{"compound": "wurtzite BP", "space_group": "#186", "method": "r2SCAN meta-GGA", "atomic volume [Å^3/atom]": 11.7, "observed": "BP (F-43m): volume 11.68 Å³/atom (diffraction)"}